We ran r²SCAN on cubic ScNbCo2 (No. 225) and found that its mean atomic volume is 14.9 Å^3/atom.

We ran r²SCAN on Rb8Fe2O7 (P21/c) and found that its mean atomic volume is 21.5 Å^3/atom.

When TeO3 (R-3) is calculated with r2SCAN+rVV10, the mean atomic volume is 13.7 Å^3/atom. Experimentally, TeO3 (R-3c) has a volume of 11.27 Å³/atom (diffraction).

When orthorhombic ZrFeSi (No. 62) is calculated with PBE, the mean atomic volume is 14.9 Å^3/atom.

We ran r2SCAN+rVV10 on tetragonal Rb2CuCoCl6 (No. 139) and found that its mean atomic volume is 23.2 Å^3/atom.

We ran r²SCAN on tetragonal SrCaZnIn7 (No. 99) and found that its mean atomic volume is 26.9 Å^3/atom.

We ran r²SCAN on rhombohedral Ba3(AsO4)2 (No. 166) and found that its mean atomic volume is 15.8 Å^3/atom. When Ba3(AsO4)2 (R-3m) is measured, the volume is 15.63 Å³/atom (diffraction).

When orthorhombic Rb2PtO2 (No. 71) (spin polarization neglected) is calculated with r²SCAN, the mean atomic volume is 18.2 Å^3/atom.

When tetragonal BaPaTiTaO6 (No. 123) is calculated with r²SCAN, the mean atomic volume is 15.0 Å^3/atom.

When monoclinic Ca4CoO5 (No. 12) is calculated with r2SCAN+U+rVV10, the mean atomic volume is 12.8 Å^3/atom.

When cubic CsRb2Rh (No. 225) is calculated with r²SCAN, the mean atomic volume is 37.4 Å^3/atom.

When rhombohedral Li5AuBi2 (No. 166) is calculated with r2SCAN+rVV10, the mean atomic volume is 21.4 Å^3/atom.